DFT results

Formula, Space group, System, Method, Remark, Result, lab value
NaH3Se2O6, P2_1/c, -, DFT (LDA), -, lattice constant a 5.613 Å; lattice constant b 4.523 Å; lattice constant c 11.425 Å; cell angle β 118.68 degrees, -
α-WCl6, -, structure relaxed with r2SCAN+rVV10, RPA, -, cohesive energy 3.09 eV per atom, -
Ba2BiInSe5, Cmc21, -, DFT-PBE, -, lattice constant a 4.363 Å; lattice constant b 19.420 Å; lattice constant c 13.382 Å, "a = 4.328, b = 19.117, c = 13.181 Å (293 K, diffraction, on the paper's own axes)"
Cs3Bi2Br9, P-3m1, -, HSE06+D3, -, theoretical least direct gap 3.15 eV, "optical gap = 2.84 eV (at the exciton peak, at room temperature, by spectroscopic ellipsometry, on a single crystal)"
MgAgAs-type HfNiSn, -, -, B3LYP, -, formation energy -0.68 eV/atom, -
EuF3, Pnma, -, r²SCAN0, -, magnetic moment 1.50 μB/atom, -
IrS2, Pnma, -, "r²SCAN, corrected for spin-orbit coupling", -, formation energy -0.52 eV/atom, formation enthalpy = -133 kJ/mol (298 K)
CaB6, Pm-3m, -, vdW-DF3-opt2, -, isotropic shear modulus 84.6 GPa; isotropic Young's modulus 215 GPa; isotropic Poisson's ratio 0.268; elastic constant C11 443 GPa; elastic constant C12 9.9 GPa; elastic constant C13 9.9 GPa, Young's modulus = 451 GPa (298 K)
crocoite (PbCrO4), -, -, HSE06+D3, D3 may have made this false, theoretical least direct gap 3.01 eV, band gap = 2.3 eV
FeOCl, Pmmn, at the r2SCAN+U+rVV10 geometry, B3LYP, it relaxed far from the starting structure, theoretical least direct gap 2.90 eV, -
BiMn2O5, Pbam, -, r²SCAN+D4, -, isotropic shear modulus 76.2 GPa; isotropic Young's modulus 196 GPa; isotropic Poisson's ratio 0.287; elastic constant C11 172 GPa; elastic constant C12 112 GPa; elastic constant C13 94.5 GPa, -
antifluorite Mg2Pb, -, -, AM05, -, bulk modulus 38 GPa, bulk modulus = 38.6 GPa (Voigt average from measured stiffnesses)
RbBa2P5O15, Pc, -, r²SCAN+rVV10, -, volume 14.8 Å³/atom, "volume = 14.94 Å³/atom (173 K, diffraction)"
Cr2O3, R-3c, -, PBE+U, -, formation energy -2.34 eV/atom, "formation enthalpy = -1140 kJ/mol, or -2.363 eV/atom"
CsGeB3O7, Pna2_1, -, optB86b-vdW, -, volume 13.6 Å³/atom, "volume = 13.69 Å³/atom (293 K, diffraction)"
sillenite-type Bi12TiO20, -, -, optB88-vdW, -, volume 16.3 Å³/atom, "volume = 16.09 Å³/atom (293 K, diffraction)"